| Compound | Space group | System | expt. | Method | Remark | Result |
|---|---|---|---|---|---|---|
| Mn2FePt3 | Cmmm | - | - | LAK | - | DOS near EF (about ±0.2 eV) 0.488 states/eV per atom; spin polarization around the Fermi energy -33.54 %; highest spin moment of any atom 3.856 μB |
| calcite-type aluminum orthoborate | - | - | volume = 7.91 Å³/atom (diffraction) | PBEsol | - | volume 8 Å³ per atom |
| Re3Sb2S3 | P-62m | - | - | PBEsol | - | formation energy from the elements 0.3 eV/atom |
| CoAu2In3 | P3m1 | - | - | r2SCAN | doubtful: it includes the strain energy of another functional's geometry | formation energy from the elements 0.1 eV/atom |
| ScAl2BN4 | Pm | - | - | PBE | - | volume 10 Å³ per atom |
| ordered W0.25Mo0.75S2 | P-6m2 | - | - | rVV10 | - | calculated electronic band gap 0.8 eV |
| chalcopyrite silver aluminum selenide | - | - | band gap = 2.55 eV | SCAN | - | calculated electronic band gap 1.5 eV |
| In2GaAs3 | P3m1 | - | - | MACE-MPA-0 (machine-learned potential) | - | single-crystal elastic constant C44 19.61 GPa; Hill-averaged Poisson ratio 0.316; empirically estimated Vickers hardness 3.335 GPa; longitudinal wave velocity of the polycrystalline aggregate 3.968 km s⁻¹; vt (polycrystal) 2.057 km s⁻¹; Debye characteristic temperature from elastic data 226.3 K |
| Ga4P3As | R3m | - | - | PET-OMAD-S (machine-learned potential) | - | formation energy from the elements -0.4 eV/atom |
| wurtzite copper(I) chloride | - | - | CuCl (F-43m): band gap = 3.4 eV | r²SCAN+D4 | - | calculated electronic band gap 1.1 eV |
| aluminum niobate | P-4m2 | 10 GPa | - | MS2 | doubtful | harmonic mean of the directional hole effective masses 1.071 mₑ |
| ScZnInO4 | R3m | - | - | PBEsol | - | volume 13 Å³ per atom |
| cubic HfO2 | Fm-3m | - | HfO2 (PbCl2 type, Pnma): bulk modulus = 340 GPa | MACE-MPA-0 (machine-learned potential) | - | bulk modulus B 248 GPa |
| W2AlN | P63/mmc | -2% biaxial strain in the (11-20) plane | - | PBE | - | lattice parameter a 2.811 angstrom; lattice parameter c 14.59 angstrom; mass per unit volume 13.31 g/cm³; average nearest-neighbour interatomic distance 2.307 angstrom; shortest Al nearest-neighbour distance 2.732 angstrom; longest Al–X distance (X = first-shell neighbor) 2.903 angstrom |
| WNb2 | P-3m1 | biaxially strained by +1% in the (0001) plane | - | PBE | - | DOS near EF (about ±0.2 eV) 0.932 states/eV per atom; strain energy Es 1.785 meV atom⁻¹; half-trace of the in-plane stress tensor (compression negative) 1.618 GPa |
| anti-CdI2-type dititanium oxide | - | 4 GPa | - | PBEsol | - | calculated electronic band gap 0.0 eV |
| CuAu-ordered AlGaAs2 | P-4m2 | - | - | HSE06 | - | calculated electronic band gap 1.7 eV |
| ordered Mg0.25Zn0.75S0.5Se0.5 | P3m1 | 8 GPa | - | PBEsol | - | relative change in volume ΔV/V0 -9.338 % |
| lanthanum aluminate | I4/mcm | - | LaAlO3 (perovskite, R-3c): band gap = 5.6 eV | PBE0 | - | calculated minimum direct energy gap 5.829 eV |
| hcp copper | - | - | Cu (Fm-3m): volume = 11.50 Å³/atom (diffraction) | EAM (force field) | - | volume 12 Å³ per atom |
| YSc2N3 | P4/mmm | - | - | PET-MAD-S 1.6 (machine-learned potential) | - | formation energy from the elements -2.1 eV/atom |
| TiSnS3Se | P3m1 | - | - | LDA (VWN) | - | calculated electronic band gap 0.0 eV |
| GeSSe | P3m1 | - | - | optB88-vdW | - | shear modulus (VRH average) 20.49 GPa; Young's modulus (Voigt–Reuss–Hill average) 52.13 GPa; single-crystal elastic constant C11 122.6 GPa; single-crystal elastic constant C12 37.85 GPa; single-crystal elastic constant C13 16.70 GPa; single-crystal elastic constant C33 32.70 GPa |
| ordered In0.25Ga0.5Al0.25As | P-4m2 | uniaxial [100] strain of -3.6%, laterally clamped | - | PET-OMAD-S+D3(BJ) (machine-learned potential) | - | softest optical mode frequency at q = 0 (negative if unstable) 41.93 cm-1 |
| TaNbC2 | P-6m2 | - | - | PET-OMAD-S (machine-learned potential) | - | shear modulus (VRH average) 77.90 GPa; Young's modulus (Voigt–Reuss–Hill average) 210.9 GPa; single-crystal elastic constant C11 316.8 GPa; single-crystal elastic constant C12 273.3 GPa; single-crystal elastic constant C13 86.57 GPa; single-crystal elastic constant C33 650.8 GPa |
| rock-salt terbium arsenide | - | - | - | PBEsol | - | magnetization M 3.0 μB/atom |
| ZrSi3C2Ge2 | Cmm2 | 5 GPa | - | TPSS | - | DOS near EF (about ±0.2 eV) 0.215 states/eV per atom |
| NaMnTlO3 | Fddd | - | - | PBE+U | - | magnetization M 0.0 μB/atom |
| Ba3ReH7 | P63/mmc | - | - | PBE | - | harmonic mean of the directional hole effective masses 1.870 mₑ |
| SbBP2 | P3m1 | - | - | PET-MAD-S 1.6 (machine-learned potential) | - | single-crystal elastic constant C11 174.6 GPa; single-crystal elastic constant C12 71.96 GPa; single-crystal elastic constant C13 6.81 GPa; single-crystal elastic constant C33 57.92 GPa; single-crystal elastic constant C44 -3.82 GPa |
| Hg5SSe4 | R3m | +2% uniaxial strain along [0001] | - | PBEsol | - | average transverse strain -0.627 % |
| germanium carbide | - | two-dimensional (2D) nanosheet, uniaxial strain of +1.6% parallel to the shortest primitive vector | - | PBEsol | - | average nearest-neighbour interatomic distance 1.870 angstrom; thickness between the outermost atoms 0.000 angstrom; shortest Ge nearest-neighbour distance 1.870 angstrom; longest Ge–X distance (X = first-shell neighbor) 1.881 angstrom; lateral strain ε_lat (in-plane) -0.541 % |